Computed values

In experiments on Rb2WCl6 (Fm-3m), the volume is 27.42 Å³/atom (293 K, diffraction). Calculations on Rb2WCl6 [Fm-3m] with SevenNet-l3i5 (machine-learned potential) yield a mean atomic volume of 30.2 A^3/atom.

Calculations on a 2D sheet of MoS3 (uniaxial strain of +0.75% parallel to the shortest primitive vector) with PBE (remark: doubtful: the cells may differ in a second way, such as a distortion that only some of them made, so their differences needn't come from the stated change) yield a directionally averaged hole effective mass (harmonic mean) of 4.876 m_0 and a total energy per atom referenced to zero strain of -0.079 meV atom⁻¹.

With PBEsol, we obtain for MgCdZn4O6 [P2/m] (remark: doubtful) a directionally averaged hole effective mass (harmonic mean) of 0.710 m_0.

With r2SCAN, we obtain for SnSiO4 [P2, #3] (+1.6% isotropic strain within the (010) plane) a directionally averaged hole effective mass (harmonic mean) of 5.131 m_0.

With PBE, we obtain for PbCdSeTe [R3m, #160] ((10-10) in-plane biaxial strain of +2.4%, no out-of-plane cell relaxation) a half-trace of the in-plane stress tensor (compression negative) of 2.213 GPa.

Calculations on TiMoN2 [P-6m2] (-2.4% uniaxial strain along [1-100]) with PET-OMat-S (machine-learned potential) yield a mean atomic volume of 9.7 A^3/atom.

Calculations on LuScTa2O8 [P2, #3] with WC (remark: doubtful: it includes the strain energy of another functional's geometry) yield a ΔEf of -3.25 eV atom⁻¹.

Calculations on SnSi3 [P21/m, #11] with GFN1-xTB (tight binding) yield a lowest Γ-point phonon frequency excluding acoustic modes (imaginary reported as negative) of -48.61 cm-1.

As measured, HfN (Fm-3m) has a C44 of 150 GPa (295 K, neutron scattering), a Poisson's ratio of 0.28 (sound velocity) and a Debye temperature of 291 K (NaCl type, 298 K, diffraction, X-ray Debye-Waller factors). Calculations on rock-salt HfN [Fm-3m] with MS2 yield an elastic stiffness coefficient c44 of 123.2 GPa, a polycrystalline Poisson's ratio ν (Hill average) of 0.260, a vL (polycrystal) of 6.073 km/s, a transverse wave speed cT in a polycrystalline solid of 3.457 km/s and a Debye temperature from elastic constants of 508.9 K.

Calculations on Cd5ZnSSe5 [Cm, #8] (+2.4% axial strain along [010] at fixed cross-section) with r2SCAN yield an average nearest-neighbor distance of 2.570 Å, a shortest Zn nearest-neighbour distance of 2.465 Å and a maximum first-shell bond length around zinc of 2.554 Å.

Calculations on Cd2Zn2Se3Te [Pm] with Stillinger-Weber (force field) (remark: without LO-TO splitting) yield a highest optical phonon frequency at Γ of 307 cm-1.

Calculations on wurtzite ZnS [P63mc] (started as wurtzite) with SevenNet-0 (machine-learned potential) yield a structural energy difference relative to the P63mc form of 2.91 meV atom⁻¹.